r²SCAN predicts that Mn2Au3 (space group #213) has a maximum magnetic moment on an individual atom of 3.96 Bohr magnetons, a saturation magnetization of 0.00 T, a magnitude of the spin polarisation P at the Fermi energy of 0.00 % and a min(E_non-FM) − E_FM of -293 meV per magnetic atom.

r²SCAN gives ScSiTe (space group #164) a density of 4.44 g cm⁻³, an E_hull (compound itself excluded from the hull) of 234 meV per atom, a cohesive energy (E_coh) of 4.42 eV per atom and an electronic DOS g(E_F) of 0.20 per eV per atom.

HSE gives Cs8Hf2Zr2Ti11GeO35Te (space group #1) a theoretical E_gap of 3.77 eV.

HSE gives Mg4CdS5 (space group #82) a theoretical lowest direct bandgap of 4.01 eV and a theoretical band gap including spin-orbit coupling of 3.98 eV.

r²SCAN predicts that Ni2PdTe2 (space group P21/m) has a V/N of 18.9 Å^3/atom.

r²SCAN gives Li7Co8C32O32I (space group #160) a density of 1.87 g cm⁻³ and a cohesive energy (E_coh) of 5.61 eV per atom.

r²SCAN predicts that interstitial H in RhSi (space group Pnma) has a binding energy E_b of one inserted H atom of -0.59 eV, a volume occupied by a single inserted H atom of 4.6 Å3 and a ΔM_tot of the cell on adding one H atom of 0.00 Bohr magnetons.

r²SCAN predicts that MgTiO2 (space group #194) has a density of 4.63 g cm⁻³, an E_hull (compound itself excluded from the hull) of 53 meV per atom and a cohesive energy (E_coh) of 5.85 eV per atom.

r²SCAN predicts that AuInTe2 (space group #166) has a V/N of 34.7 Å^3/atom.

r²SCAN gives Ru7Cu (space group #164) a density of 12.00 g cm⁻³, an E_hull (compound itself excluded from the hull) of 41 meV per atom, a cohesive energy (E_coh) of 5.96 eV per atom and an electronic DOS g(E_F) of 0.77 per eV per atom.

r²SCAN gives PdPt3Pb4 (space group #164) a theoretical E_gap of 0.00 eV.

HSE predicts that Cu2TiF6 (space group P42/mnm) has a theoretical E_gap of 1.49 eV.

r²SCAN predicts that Rb8Zn11GeS16 (space group #5) has a density of 3.75 g cm⁻³, an E_hull (compound itself excluded from the hull) of 36 meV per atom and a cohesive energy (E_coh) of 3.13 eV per atom.

HSE06+D3 gives SnS (space group #62) a V/N of 22.9 Å^3/atom. Measurements on it find a volume of 24.54 Å³/atom (diffraction).

r2SCAN+rVV10 gives Cs2CuNbTe4 (space group #70) a V/N of 38.8 Å^3/atom.

r²SCAN gives the Sr12PbBi5PtSc5O36 (010) surface (space group #1) (remark: may be polar) a specific surface energy of 1.18 J m⁻².

r²SCAN predicts that the TiTaMo4 (100) surface (space group #65) has a vacuum work function of 4.54 eV.

GGA-PBEsol predicts that LiCuZn4 (space group #38) has a net spin moment of 0.00 Bohr magnetons per atom.

r2SCANh gives BaCeTiN3 (space group #14) (remark: the magnetic order is undecided) a maximum magnetic moment on an individual atom of 0.93 Bohr magnetons, a saturation magnetization of 0.11 T and a min(E_non-FM) − E_FM of 0.0 meV per magnetic atom.

r²SCAN gives Fe10Al (space group #139) a V/N of 11.9 Å^3/atom.

TASK predicts that SiB6CP6 (space group #160) has a theoretical E_g,dir^TASK − E_g,fund^TASK of 1.77 eV.

r2SCAN+rVV10 gives YSi3 (space group #63) a net spin moment of 0.00 Bohr magnetons per atom.

r²SCAN gives CaCd(AsO4)(OH) (space group #15) a density of 4.22 g cm⁻³, an E_hull (compound itself excluded from the hull) of 17 meV per atom and a cohesive energy (E_coh) of 4.37 eV per atom.

r²SCAN gives Ti2V3Ru2Cd3 (space group #123) a compression modulus of 122 GPa.